{"compound": "Nd(OH)3", "space_group": "P63/m", "method": "HSE06", "remark": "4f levels left out", "theoretical band gap [eV]": 5.43}
{"compound": "Co₂Ga₂GeO₈", "space_group": "#12", "system": "temperature: 300", "method": "Boltzmann equation in PET-MAD, on a structure that the potential relaxed and DFT didn't", "share of the lattice thermal conductivity that is tunnelling between modes at 300 K by the Boltzmann equation in a learned potential [%]": 1.00, "share of the heat-carrying phonons' scattering that is by four-phonon collisions at 300 K by the Boltzmann equation in a learned potential [%]": 6.0, "free path beyond which half of the heat is carried at 300 K by the Boltzmann equation in a learned potential [nm]": 86.9, "lattice thermal conductivity along a at 300 K by the Boltzmann equation in a learned potential [W/(m K)]": 11.64, "lattice thermal conductivity along b at 300 K by the Boltzmann equation in a learned potential [W/(m K)]": 38.53, "lattice thermal conductivity along c at 300 K by the Boltzmann equation in a learned potential [W/(m K)]": 17.50}
{"compound": "ZnIn₄P₄Te", "space_group": "#160", "method": "r2SCAN", "volume [Å³/atom]": 26.6}
{"compound": "NaAcO2", "space_group": "P21/c", "method": "r2SCAN+rVV10", "volume [Å³/atom]": 15.5}
{"compound": "BiInS₂", "space_group": "#166", "method": "r2SCAN", "bulk modulus [GPa]": 40}
{"compound": "Y₁₇Bi₃HF₅₉", "space_group": "#6", "method": "r2SCAN", "formation energy [eV/atom]": -4.13}
{"compound": "NbW₄Ge₂Si₈", "space_group": "#139", "method": "PBEsol", "formation energy [eV/atom]": -0.41}
{"compound": "Bi₂As₂O₅S", "space_group": "#2", "method": "r2SCAN+D4", "shear modulus [GPa]": 22, "Young's modulus [GPa]": 55}
{"compound": "orthorhombic AgSCN", "expt.": "AgSCN (C2/c): band gap 3.4 eV (powder, nanostructure, diffuse reflectance)", "method": "r2SCAN", "theoretical band gap [eV]": 2.74}
{"compound": "AgHgZnInSeS₃", "space_group": "#1", "method": "ensemble Monte Carlo (on r2SCAN's valleys corrected by HSE06)", "mean velocity of electrons over their first 50 nm at 100 kV/cm [10⁷ cm/s]": 3.28, "drift velocity of electrons at 100 kV/cm [10⁷ cm/s]": 1.03}
{"compound": "Mo₁₀Si₅P", "space_group": "#97", "method": "r2SCAN", "net magnetic moment [μB/atom]": 0.00}
{"compound": "HgS", "space_group": "#194", "method": "r2SCAN+D4", "net magnetic moment [μB/atom]": 0.00}